Zr$_3$Si$_3$N$_8$ [Imm2, No. 44] by MACE-MPA-0 (machine-learned potential) → average volume per atom 12.1 A^3/atom
Cs2RuCl6 [Fm-3m], +1.5% uniaxial strain along [001] by TPSS → largest single-site spin moment (m$_{max}$) 1.285 Bohr magnetons
SnSiO4 [Pc], +1% uniaxial strain along [010] by PBEsol → length of lattice vector a 5.228 angstrom, b-axis length 5.378 angstrom, cell length c 9.079 angstrom, theoretical density 3.353 g/cm3, average nearest-neighbor distance ⟨d$_{NN}$⟩ 1.686 angstrom, distance from tin to the closest atom in its first coordination shell 1.939 angstrom
BaCaTi2O6 [I-42m] by SevenNet-0 (machine-learned potential) → average volume per atom 12.4 A^3/atom
Nd2Co3Ge5 [Ibam] by PBE → enthalpy of formation -0.58 eV atom⁻¹
SnWO$_5$ [Pmm2, No. 25] by r2SCAN → length of lattice vector a 3.814 angstrom, b-axis length 13.44 angstrom, cell length c 3.831 angstrom, theoretical density 6.471 g/cm3, average nearest-neighbor distance ⟨d$_{NN}$⟩ 1.884 angstrom, distance from oxygen to the closest atom in its first coordination shell 1.773 angstrom
Ba$_2$Ag$_2$PBi [P$\bar{6}$m2, No. 187] by SevenNet-0 (machine-learned potential) → lowest optical phonon frequency at Γ (imaginary shown as negative) 41.56 cm^-1
Rb$_4$GaVF$_{12}$ [P$\bar{3}$m1, No. 164], +3% [0001] uniaxial strain by PBEsol → length of lattice vector a 5.895 angstrom, theoretical density 3.632 g/cm3, average nearest-neighbor distance ⟨d$_{NN}$⟩ 2.049 angstrom, distance from rubidium to the closest atom in its first coordination shell 2.696 angstrom, longest Rb bond length in the first coordination shell 2.951 angstrom, mean transverse strain ε$_{trans}$ -0.316 %
NaLi6Sc [R-3m] by PBEsol → enthalpy of formation 0.15 eV atom⁻¹
GaAlN$_2$ [R$\bar{3}$m, No. 166], biaxial ε$_∥$ = -1%, (0001) plane by LDA → strain energy 4.260 meV atom⁻¹, mean biaxial stress (tension positive) -7.262 GPa
Sc$_3$Y$_2$N$_5$ [Immm, No. 71] by r2SCAN (remark: doubtful) → conduction-band effective mass 0.23 m_0
In$_3$GaTe$_2$Se$_2$ [F222, No. 22] by WC → average volume per atom 28.4 A^3/atom
InGa5N6 [P31m], -1% biaxial strain in the (10-10) plane by RPBE → calculated bandgap 1.66 eV
GeSb$_2$Se$_2$Te$_2$, two-dimensional crystal by RPBE → calculated smallest valence-to-conduction band gap at the same k-point 0.359 eV
zinc-blende ZnS by PBE → total energy with respect to the R3m structure -0.95 meV atom⁻¹
Sn$_3$N$_4$ (tin(IV) nitride) [I$\bar{4}$3d, No. 220] by PBEsol → Voigt–Reuss–Hill shear modulus 39.49 GPa, Young's modulus (Voigt–Reuss–Hill average) 101.0 GPa, elastic constant C$_{11}$ 96.81 GPa, elastic constant C$_{12}$ 65.51 GPa, elastic constant C$_{44}$ 72.03 GPa [experiment: Sn3N4 (γ, spinel, Fd-3m): shear modulus 64 GPa (nanoindentation)]
SrTiO$_3$ (strontium titanium oxide) [P4mm, No. 99], biaxial ε$_∥$ = +1.6%, (001) plane by rigid-ion Morse (force field) (remark: without LO-TO splitting) → highest optical phonon frequency at Γ 696 cm^-1 [experiment: unstrained SrTiO3 (cubic perovskite, Pm-3m): highest zone-centre phonon 546 cm⁻¹ (earlier experimental reports)]
Co$_3$Pt$_2$Cu$_3$ [P$\bar{4}$m2, No. 115], +0.75% [001] uniaxial strain by PBEsol → average volume per atom 12.1 A^3/atom
SnGe [P63mc] by GFN1-xTB (tight binding) → lowest optical phonon frequency at Γ (imaginary shown as negative) 27.63 cm^-1
CoNi$_2$Si$_6$ [P$\bar{3}$m1, No. 164] by PBE → average volume per atom 13.1 A^3/atom
MgCd$_4$ZnS$_6$ [P3m1, No. 156], biaxial ε$_∥$ = -1.2%, (10$\bar{1}$0) plane by r2SCAN → conduction-band effective mass 0.19 m_0
Hg$_2$SSe [P$\bar{4}$m2, No. 115] by PET-OMat-S+D3(BJ) (machine-learned potential) → bulk elastic modulus 52 GPa
Li$_2$NbBiO$_6$ [R3, No. 146] by PBEsol (remark: doubtful: it includes the strain energy of another functional's geometry) → enthalpy of formation -1.89 eV atom⁻¹
LaCrTeO$_6$ [P$\bar{3}$1c, No. 163], +2.25% [11$\bar{2}$0] uniaxial strain by PBEsol → largest single-site spin moment (m$_{max}$) 2.690 Bohr magnetons, strain energy 3.139 meV atom⁻¹, σ (uniaxial, tension positive) 3.537 GPa